BN (F-43m), In substituting for B, 1 in 27 | r2SCAN0 | computed widest gap near the Fermi level 6.414 eV | computed gap between filled and empty levels 6.414 eV [measured: undoped BN (zinc blende, F-43m): band gap = 6.1 eV (indirect)]
Ga4BNP4 (Cm, #8), P_{Ga}^0 defect (site 3 of 4), 30-atom cell | HISS | computed widest gap near the Fermi level 1.273 eV | computed gap between filled and empty levels 1.273 eV
Sr2CoZnO2Se2 (Cm, #8), V_{Co}^0 defect, 32-atom cell | HSE06 (remark: doubtful) | computed widest gap near the Fermi level 1.969 eV | net spin moment of the cell 3 μB
barium manganese tungstate (Ba2MnWO6) (I4/mmm, #139), Ta_{W} defect, 1 in 4 | HISS (remark: not the ground state; doubtful) | computed widest gap near the Fermi level 1.947 eV
Ga4B2As3Sb3 (P3m1, #156), Sn_{Ga} defect (site 2 of 4), 8.33% Sn | HSE06 | computed widest gap near the Fermi level 0.230 eV | computed gap between filled and empty levels 0.000 eV
pyrite-type GeN2 | HSE06 | computed widest gap near the Fermi level 4.034 eV | computed gap between filled and empty levels 4.034 eV
MgTl2SnS4 (I-42m, #121), Ge_{Sn} defect, 1 in 4 | HSE06 | computed widest gap near the Fermi level 1.482 eV | computed gap between filled and empty levels 1.482 eV
titanium trisulphide (TiS3) (P2_1/m, #11), La_{Ti} defect, 1 in 8 | HSE06+D3(BJ) | computed widest gap near the Fermi level 0.809 eV | computed gap between filled and empty levels 0.425 eV | net spin moment of the cell 1 μB | largest spin moment on one atom 0.092 μB [measured: undoped TiS3 (P21/m): optical gap = 1.0 eV (rounded literature value)]
monoclinic WO3 (P21/c) | DD-r2SCANH | computed widest gap near the Fermi level 3.162 eV | computed gap between filled and empty levels 3.162 eV [measured: band gap = 2.7 eV]
Ca2Al2Se5 (P-3m1) | HSE06+D3(BJ) | computed widest gap near the Fermi level 1.726 eV | computed gap between filled and empty levels 1.726 eV
Mg2Zn4S5Te (P3, #143), In_{Mg} defect (4-fold site), 1 in 6 | HSE06 | computed widest gap near the Fermi level 1.861 eV | computed gap between filled and empty levels 0.494 eV | net spin moment of the cell 1 μB | largest spin moment on one atom 0.309 μB
anti-Ruddlesden-Popper Na4OI2, Te_{I} defect, 1 in 10 | r2SCAN | computed widest gap near the Fermi level 3.038 eV | computed gap between filled and empty levels 0.000 eV
Pb3Zr2TiO9 (P3m1, #156) | SOGGA | computed widest gap near the Fermi level 2.801 eV | computed gap between filled and empty levels 2.801 eV
lanthanum orthovanadate (LaVO4) (I4_1/a, #88) | LDA | computed widest gap near the Fermi level 3.117 eV | computed gap between filled and empty levels 3.117 eV [measured: LaVO4 (monoclinic monazite, P21/c): band gap = 3.5 eV (powder)]
Y2GeCl2 (R-3m, #166), Cl_{Ge}^0 defect, 35-atom cell | HSE06+D3(BJ) | computed widest gap near the Fermi level 0.752 eV | computed gap between filled and empty levels 0.000 eV
GaAlPAs (P3m1), Ge substituting for P, 1 in 9 | sX-LDA | computed widest gap near the Fermi level 1.302 eV | largest spin moment on one atom 0.089 μB
Pb7S6Te (R-3m, #166), Se_{Te} defect, 1 in 4 | r2SCAN | computed widest gap near the Fermi level 0.607 eV | computed gap between filled and empty levels 0.607 eV
baddeleyite-type hafnium dioxide, Ce_{Hf} defect, 1 in 8 | PBEsol | computed widest gap near the Fermi level 2.069 eV | computed gap between filled and empty levels 2.069 eV [measured: undoped HfO2 (monoclinic, P21/c): band gap = 5.8 eV]
Ba6S5Te (C2/m, #12), P_{Te} defect, 1 in 4 | HSE06 | computed widest gap near the Fermi level 1.373 eV | computed gap between filled and empty levels 1.373 eV | net spin moment of the cell 1 μB
Ti2FePtSb2 (Fdd2, #43), As_{Sb} defect, 1 in 8 | SCAN | computed widest gap near the Fermi level 1.052 eV | computed gap between filled and empty levels 1.052 eV
SnGeSi10 (P3m1, #156) | HSE06 | computed widest gap near the Fermi level 0.457 eV | computed gap between filled and empty levels 0.457 eV
Na4AgCuP2 (C2/m, #12), Zn_{Cu} defect, 1 in 4 | vdW-DF-cx | computed widest gap near the Fermi level 0.593 eV | computed gap between filled and empty levels 0.000 eV
CaBiO3 (R3, #146), Na_{Ca} defect (site 2 of 2), 12.5% Na | DD-RSH-CAM | computed widest gap near the Fermi level 2.369 eV | net spin moment of the cell 1 μB | largest spin moment on one atom 0.088 μB
KNaLaTaO5 (P4/nmm, #129) | vdW-DF | computed widest gap near the Fermi level 3.862 eV | computed gap between filled and empty levels 3.862 eV